Simulation summary

[r2SCAN] K2Pd3Sb (R-3m): average volume per atom = 21.6 Å³/atom
[r2SCAN] MgPd3B (Pm-3m, No. 221): average volume per atom = 14.4 Å³/atom
[r2SCAN+rVV10] Bi2HgTiO6 (R3, No. 146): average volume per atom = 13.9 Å³/atom
[r2SCAN] Ra2ScGaO5 (Cmcm): average volume per atom = 16.0 Å³/atom
[r2SCAN+rVV10] SrCl2 (strontium chloride) (P-421m, No. 113): average volume per atom = 27.8 Å³/atom [expt.: SrCl2 (Fm-3m): volume 28.30 Å³/atom (diffraction)]
[r2SCAN] Ac2O2(SO4) (C2/c, No. 15): average volume per atom = 15.1 Å³/atom
[r2SCAN] UNi5 (P6/mmm, No. 191), spin-paired calculation: average volume per atom = 12.8 Å³/atom
[r2SCAN+U] KMn2O4 (C2/m, No. 12): average volume per atom = 13.6 Å³/atom
[r2SCAN+rVV10] ordered YOBr0.5Cl0.5 (P4mm, No. 99): average volume per atom = 18.4 Å³/atom
[r2SCAN+rVV10] HgInGaS4 (I-4, No. 82): average volume per atom = 23.6 Å³/atom
[r2SCAN] Hf4CS (P-6m2): average volume per atom = 17.7 Å³/atom
[r2SCAN+D4] ordered HfNI0.5Cl0.5 (Pmmn, No. 59): average volume per atom = 21.8 Å³/atom
[r2SCAN] NaGa2F7 (C2, No. 5): average volume per atom = 11.7 Å³/atom
[PBEsol] Sr2MgGe2O7 (P-421m): average volume per atom = 14.7 Å³/atom
[PBE] TlCu2Se2 (I4/mmm): average volume per atom = 21.9 Å³/atom
[r2SCAN] RbIO3 (rubidium iodate) (I-43m, No. 217): average volume per atom = 18.7 Å³/atom [expt.: RbIO3 (Pm-3m): volume 18.47 Å³/atom (diffraction)]